We ran hybrid DFT (HSE06) on trigonal NaLiCuF6 (space group P-31c, trigonal) and found that its net magnetic moment μ is 0.11 μB per atom. We ran hybrid DFT (HSE06) on rhombohedral La2PtNi3 (space group R-3m, rhombohedral) and found that its bulk modulus B is 117 GPa. When triclinic C12H16NiO2S8 (space group P-1, triclinic) is calculated with r2SCAN+D3(BJ), the cell volume per atom is 12.0 A^3/atom. Experiment gives it a volume of 12.35 Å³/atom (150 K, diffraction). When orthorhombic lead diselenide (space group Pnma, orthorhombic) is calculated with hybrid DFT (HSE06), the theoretical minimum direct energy gap is 0.479 eV. We ran vdW-DF2 on tetragonal PdNiGe (space group P4/nmm, tetragonal) and found that its density of states within about 0.2 eV of the Fermi energy is 0.241 states/eV per atom. We ran DD-RSH-CAM on C2H12B2N2 (space group P21/c) and found that its theoretical minimum direct energy gap is 9.973 eV. We ran PET-OMat-S (machine-learned potential) on hexagonal Ag9InSn2 (space group P-6m2, hexagonal) and found that its bulk modulus B is 71 GPa. When tetragonal ordered K0.6Na0.4Br (space group I4/mmm, tetragonal) is calculated with MS0 (remark: doubtful: it includes the strain energy of another functional's geometry), the enthalpy of formation is -1.85 eV atom⁻¹. We ran DFT (r2SCAN) on triclinic Ge2Bi2Te5 (space group P1, triclinic) (ordered P1 structure with 44% unlike-atom pairs) and found that its cell volume per atom is 33.2 A^3/atom. We ran DFT (r2SCAN) on tetragonal UPt2P2 (space group P4/nmm, tetragonal) and found that its net magnetic moment μ is 0.54 μB per atom. When GaAl3P3As (space group R3m) is calculated with DFT (LDA), the S-wave velocity of the polycrystalline material is 3.894 km/s and the Debye temperature ΘD from the average sound velocity is 470.8 K. We ran hybrid DFT (HSE06) on orthorhombic ordered Hf0.5Ti0.5Cr2 (space group Pmma, orthorhombic) (uniaxial strain ∥ [100]: -1.5%) and found that its cell volume per atom is 13.7 A^3/atom.